TM predicts that Ca3GaO (Pm-3m, #221) (ε_biax = -0.8% in the (001) plane) (remark: doubtful: the k-mesh, or the interpolation on it, may be too coarse) has an elastic strain energy of 1.400 meV atom⁻¹ and an average in-plane stress (tensile positive) of -0.777 GPa.
HSE12s predicts that Sc2HfIr2 (P-3m1, #164) has a compression modulus of 146 GPa.
HSE06 gives NiAuBi3 (P21/m, #11) a V/N of 24.7 A^3/atom.
PBEsol predicts that Ba2Nb2Se2OF2 (I4/mmm, #139) has a GH of 43.58 GPa, an E_Hill of 111.5 GPa, a stiffness matrix element C11 of 212.1 GPa, a stiffness matrix element C12 of 61.88 GPa, a stiffness matrix element C13 of 46.13 GPa and a stiffness matrix element C33 of 92.75 GPa.
LC-ωPBE gives YScAl2N4 (P4mm, #99) a calculated direct gap Eg,dir of 6.121 eV.
HSE06 predicts that Hf2S3Te (P3m1) (remark: doubtful: it includes the strain energy of another functional's geometry) has a heat of formation of -1.54 eV per atom.
HSE06 gives RbMgCl3 (Pm-3m, #221) (ε_biax = +0.5% in the (110) plane) a V/N of 25.6 A^3/atom. In the lab, unstrained RbMgCl3 (P63/mmc) shows a volume of 25.54 Å³/atom (diffraction).
HSE06 predicts that Mg2PbS3 (P-3m1, #164) has a unit-cell edge length a of 3.831 Å, a lattice parameter c of 9.632 Å, a crystal density of 4.773 g/cm³, an average distance from each atom to its closest neighbor of 2.683 Å and an average nearest-neighbor distance around S (CN = 6) of 2.739 Å.
PBEsol predicts that Hg4SiGe3Te4 (P3m1) (remark: doubtful) has a density of states within about 0.4 eV of the Fermi energy of 0.314 states/eV per atom.
OFR2 predicts that Au3BiSe4 (C2/m, #12) has a V/N of 22.8 A^3/atom.
PET-MAD-S 1.6 (machine-learned potential) predicts that Zn2Cd4Te5Se (Cm, #8) has a V/N of 31.8 A^3/atom.
OFR2 gives AlB2-type CrB2 (P6/mmm, #191) a heat of formation of -0.31 eV per atom. Experimentally, it has a formation enthalpy of -30 kcal/mol (298 K).